Q: What does PET-OMAD-S (machine-learned potential) give for YSc2AlN4 [P1, triclinic] (P1-type order, 50% pairs of dissimilar atoms)?
A: The ΔH_f is -1.72 eV per atom.

Q: What does r²SCAN+D3(BJ) give for ordered MoSe0.5Te1.5 [P21/m, monoclinic] (under +2.25% shear between [001] and [010])?
A: The mean distance to the closest neighbouring atom is 2.666 Å, the shortest bond length from Mo to its first coordination sphere is 2.509 Å and the longest Mo bond length in the first coordination shell is 2.868 Å.

Q: What does PBEsol give for Ca2Nb2O7 [Cmc21, orthorhombic] (remark: doubtful)?
A: The hole effective mass (harmonic mean over directions) is 1.820 m_e.

Q: What does PBE+D3 give for ordered BaAgP0.5As0.5 [P-6m2, hexagonal]?
A: The Voigt–Reuss–Hill shear modulus is 30.94 GPa, the VRH-averaged elastic modulus E is 76.07 GPa, the elastic modulus C11 is 104.0 GPa, the elastic modulus C12 is 31.56 GPa, the elastic modulus C13 is 23.83 GPa and the elastic modulus C33 is 66.83 GPa.

Q: What does PBE+D3(BJ) give for LiOH [P4/nmm, tetragonal] (under biaxial strain of +2% in the (001) plane)?
A: The V/N is 8.4 Å³/atom.
Experimentally, unstrained LiOH (P4/nmm) has a volume of 9.08 Å³/atom (diffraction).

Q: What does PBE give for GaAlN2 [Cm] (-1% biaxial strain in the (010) plane)?
A: The longest Ga bond length in the first coordination shell is 1.964 Å and the ε_zz (z normal to the (010) plane) is 0.624 %.

Task: estimate the r²SCAN result for Ga3AlP4 [Cm] (+1% biaxial strain in the (010) plane) (remark: doubtful).
Answer: CBM effective mass 0.33 m_e

Q: What does PBEsol give for Cd6Se5Te [R3] (+1% uniaxial strain along [0001])?
A: The lattice constant a is 7.514 Å, the unit-cell edge length c is 21.56 Å, the volumetric mass density is 5.656 g/cm^3, the mean distance to the closest neighbouring atom is 2.654 Å, the shortest bond length from Te to its first coordination sphere is 2.785 Å and the longest Te bond length in the first coordination shell is 2.791 Å.